NaCeP2Se6 (space group P2_1/c) by AM05 => net magnetization 0.1 μB per atom
EuIr2Si2 (space group I4/mmm) by r²SCAN => unit-cell parameter a 4.100 angstrom, unit-cell edge length c 10.156 angstrom; vs experimental value: a = 4.066, c = 10.022 Å (10 K, synchrotron powder diffraction)
Eu2O2(SO4) (space group C2/c) by r2SCANh => theoretical band gap 1.7 eV
AlB2-type VB2 (space group P6/mmm) by vdW-DF-cx => net magnetization 0.0 μB per atom
RbSc(SeO3)2 (space group P63mc), on the r2SCAN structure by HSE06 => theoretical band gap 5.9 eV; vs experimental value: optical gap 4.9 eV (298 K, UV-vis diffuse reflectance)
antimonselite (Sb2Se3) by RPBE (remark: it relaxed far from the starting structure) => high-frequency dielectric constant 9.09; vs experimental value: electronic permittivity 15.1 (Sb2S3 type, single crystal, along c, 300 K, infrared reflectivity)
defect chalcopyrite CdGa2S4 (space group I-4) by r2SCAN+rVV10 => unit-cell parameter a 5.556 angstrom, unit-cell edge length c 10.144 angstrom; vs experimental value: a = 5.577, c = 10.08 Å (thiogallate)
monoclinic TlGaSe2 (space group C2/c) by BEEF-vdW => volume 31 Å3/atom; vs experimental value: volume 28.00 Å³/atom (diffraction)